First-principles data

formula & space group & case & expt. & theory & remark & result \\
\hline
sodium fluoride (NaF) & #225 & in the unit cell of AgF & - & DFT-PBE & - & average nearest-neighbor distance ⟨d_NN⟩ 2.507 Å; average distance from the Na site to its 6 nearest neighbors 2.507 Å \\
calcium titanate (CaTiO3) & #38 & - & CaTiO3 (Pnma): volume 11.18 Å³/atom (diffraction) & DFT-PBE & - & V/N 12 A^3/atom \\
Hf2CaSrO6 & #123 & 3 GPa & - & DFT-PBE & doubtful & hole conductivity effective mass (directional harmonic mean) 1.288 m_0 \\
1T-tantalum diselenide & - & -4.5% (0001) biaxial strain, out-of-plane dimension fixed & - & DFT (LDA) & - & minimum optical phonon frequency ω_min at the Γ point (imaginary modes negative) 162.9 cm⁻¹ \\
PbMnS3 & P63mc & - & - & DFT-PBE & - & crystallographic density D_x 5.558 g/cc; average nearest-neighbor distance ⟨d_NN⟩ 2.423 Å; a 6.572 Å; lattice parameter c 5.723 Å; average distance from the Pb site to its 12 nearest neighbors 3.391 Å \\
ZrHfN2 & #187 & P-6m2 configuration, 17% heteroatomic pairs & - & PET-MAD-S 1.6 (machine-learned potential) & - & V/N 12 A^3/atom \\
MoW4N5 & #187 & - & - & DFT-PBEsol & - & V/N 10 A^3/atom \\
BAl3As4 & Amm2 & Imm2 order & - & GFN1-xTB (tight binding) & - & V/N 19 A^3/atom \\
TiAl2SrO6 & #123 & - & - & DFT (LDA) & - & conduction-band effective mass 0.83 m_0 \\
ScGaIn2N4 & #8 & - & - & PET-OMat-S (machine-learned potential) & - & formation energy per atom -0.5 eV/atom \\
Al4PAsSb2 & Cm & - & - & DFT-r2SCAN & without LO-TO splitting & highest phonon wavenumber at q = 0 (without LO–TO splitting) 412 cm⁻¹ \\
HfZrS4 & C2/m & -0.5% biaxial strain in the (100) plane & - & PET-OMat-S+D3(BJ) (machine-learned potential) & - & strain energy 0.546 meV atom⁻¹; average in-plane normal stress (+ tensile, − compressive) -0.801 GPa \\
FeTiO3 & #160 & - & - & SevenNet-0 (machine-learned potential) & - & highest Gamma-point phonon wavenumber of the calculated cell 862.9 cm⁻¹ \\
δ-WN & P-6m2 & -1.2% biaxial strain in the (0001) plane & unstrained WN (P-6m2): volume 10.23 Å³/atom (diffraction) & DFT-r2SCAN & - & V/N 10 A^3/atom \\
Al3Mo5 & #140 & - & - & PET-OMat-S (machine-learned potential) & - & minimum optical phonon frequency ω_min at the Γ point (imaginary modes negative) 69.25 cm⁻¹ \\
Al3GaO6 & R-3 & +2% biaxial strain in the (0001) plane, other dimensions held & - & DFT-PBEsol & - & conduction-band effective mass 0.35 m_0 \\
GeSiS2Se2 & #5 & +1% uniaxial deformation along [001] & - & DFT (LDA) & without LO-TO splitting & highest phonon wavenumber at q = 0 (without LO–TO splitting) 516 cm⁻¹ \\
SnNbS4 & #65 & - & - & MACE-MPA-0 (machine-learned potential) & - & formation energy per atom -0.5 eV/atom \\
Ga2NP & #156 & - & - & DFT-PBEsol & - & average DOS within approximately ±0.2 eV of the Fermi level 0.084 states/eV per atom \\
NbTaTiN3 & #44 & +2.4% equibiaxial strain in (010) & - & SevenNet-0 (machine-learned potential) & - & strain energy 19.05 meV atom⁻¹; average in-plane normal stress (+ tensile, − compressive) 10.95 GPa \\
CsCl-type rhodium aluminide & - & 2.5 GPa & - & DFT-r2SCAN & - & V/N 13 A^3/atom \\
BiLiCs2Br6 & #225 & - & - & MACE-MPA-0 (machine-learned potential) & - & V/N 37 A^3/atom \\
KLaTi2O6 & Amm2 & - & - & DFT-r2SCAN & - & theoretical minimum direct energy gap 2.907 eV \\
magnesium thioaluminate (MgAl2S4) & #62 & +2.25% equibiaxial strain in (010) & unstrained MgAl2S4 (Pnma): volume 19.10 Å³/atom (diffraction) & PET-OMat-S+D3(BJ) (machine-learned potential) & - & V/N 19 A^3/atom \\